Computed values

compound	symmetry	case	functional	remark	result	lab value
triclinic Ag4TeS5	No. 2	-	r²SCAN+rVV10	-	D_calc 4.93 g/cc; decomposition energy (negative if stable) 122 meV atom⁻¹; cohesive energy per atom 3.03 eV/atom	-
orthorhombic Cu2HgSiS4 (010)	No. 31	-	r2SCAN	-	IP 5.29 eV	-
orthorhombic thulium orthochromite	-	-	r²SCAN+U+rVV10	-	bulk modulus K 221 GPa	-
orthorhombic Tb(SeO3)Cl (010)	No. 62	-	r²SCAN+rVV10	4f levels left out	semilocal EA 2.77 eV; semi-local DFT ionization potential (IP) 7.68 eV	-
triclinic Hf15RhC8N8 (010)	No. 1	-	r2SCAN	-	surface energy γ 1.95 J m-2	-
tetragonal Zr4Si3Sb5	No. 115	-	r2SCAN	-	ΔH_f -0.62 eV/atom	-
monoclinic CaLaFeSnO6	No. 7	-	r²SCAN+U	-	ΔH_f -2.69 eV/atom	-
hexagonal CaGa5 (10-10)	No. 191	-	r²SCAN+rVV10	-	surface energy γ 0.59 J m-2	-
tetragonal Hf5MnZn4	No. 123	-	r2SCAN	59% if the elements aren't told apart	area fraction of the dominant facet family in the Wulff shape 38 %	-
Sm2Mo2C3	P21/c	-	r2SCAN	4f moments left out	net magnetization 0.00 μ_B/atom	-
Ca4GaNbO8	P21/c	-	r2SCAN	-	net magnetization 0.00 μ_B/atom	-
monoclinic Pr7CrNb8O32	No. 5	-	r2SCAN	-	mean atomic volume 13.3 Å³ per atom	-
Cd3ZnSe4	I-42m	(110) surface	r²SCAN+rVV10	-	surface energy γ 0.49 J m-2	-
monoclinic Hf2Ni6Pt (11-2)	No. 12	NSP calculation	r2SCAN	-	surface energy γ 2.39 J m-2	-
zinc-blende beryllium telluride	-	phosphorus-for-tellurium substitution (PTe)	the study of a defect (r²SCAN, against HSE06's band edges)	-	ΔE_f of the defect at midgap under optimal growth conditions for its formation 0.05 eV	-
orthorhombic HgZn3S4	No. 31	-	r²SCAN+rVV10	-	bulk modulus K 76 GPa	-
orthorhombic Ra5Si2N6	No. 19	-	r2SCAN	-	mean atomic volume 20.5 Å³ per atom	-
hexagonal LaMgGa4	No. 191	-	r2SCAN	-	net magnetization 0.00 μ_B/atom	-
rhombohedral SrAl2Sb2O7	No. 155	-	r2SCAN	-	separation between the STH level and the top of the valence band 1.49 eV; E_ST (hole) 0.547 eV	-
orthorhombic zinc titanium nitride	No. 33	neutral vacancy on the nitrogen sublattice (VN), N-rich limit	r2SCAN	-	defect formation energy 3.65 eV	-
triclinic Tl7CuSn8P8S32	No. 1	-	HSEsol	-	mean atomic volume 24.7 Å³ per atom	-
rhombohedral La6TeO12	No. 148	-	r2SCAN	-	bulk modulus K 129 GPa	-
X1-gadolinium oxyorthosilicate	-	-	HSE06	-	calculated E_g^dir 6.63 eV	band gap 5.95 eV
rhombohedral NaTbSe2	No. 166	-	an optimally tuned hybrid	4f levels left out	calculated band gap 3.31 eV	-